Simulation summary

MgHf2In in Fm-3m, cubic by PBEsol => volume 20.6 Å^3/atom
TaN (tantalum nitride) in I41md, tetragonal, +1.6% biaxial strain in the (001) plane by r2SCAN => volume 11.1 Å^3/atom; vs lab value: unstrained TaN (P6/mmm): volume 11.28 Å³/atom (diffraction)
NiPdZn2As2 in P-4m2, tetragonal, +0.75% uniaxial strain along [100] by BEEF-vdW => volume 17.1 Å^3/atom
LaYGaSn in Amm2 by TM => volume 27.2 Å^3/atom
ordered Pd5Zn0.5Hg0.5 in C2/m, monoclinic by r²SCAN+D3(BJ)-ATM+SOC => volume 15.0 Å^3/atom
Hf2In2N in R-3m, rhombohedral by r2SCAN => volume 18.6 Å^3/atom
Ag2Au in I4/mmm, +1% biaxial strain in the (001) plane by r2SCAN => volume 17.4 Å^3/atom
Cd4SnSe5 in I4/mmm, +1% uniaxial strain along [110] by LDA => volume 22.7 Å^3/atom
SrSi2 in P-3m1 by r2SCAN => volume 23.5 Å^3/atom; vs lab value: SrSi2 (P4132): volume 23.26 Å³/atom (diffraction)
ScIrRhGa in F-43m, cubic by PBEsol => volume 14.7 Å^3/atom
SrIn2P2 in R-3m, rhombohedral by PBEsol => volume 25.8 Å^3/atom; vs lab value: SrIn2P2 (P63/mmc): volume 25.86 Å³/atom (90 K, diffraction)
8H-SiC in P63mc by PET-OMat-S (machine-learned potential) => volume 10.5 Å^3/atom; vs lab value: volume 10.34 Å³/atom (8-layer polytype, diffraction)
Mg2Al2S3Te2 in P-3m1, trigonal, -1.6% biaxial strain in the (0001) plane by r²SCAN+D3(BJ) => volume 23.3 Å^3/atom
MgCdZn3S5 in R3m, rhombohedral, +2% biaxial strain in the (0001) plane by r²SCAN+D4 => volume 21.6 Å^3/atom
Ba2InO3Cl in P4/nmm, tetragonal by SCAN+rVV10 => volume 19.0 Å^3/atom
Ag3AsO4 (silver(I) arsenate) in R3c, rhombohedral by LDA => volume 13.6 Å^3/atom; vs lab value: Ag3AsO4 (P-43n): volume 14.31 Å³/atom (diffraction)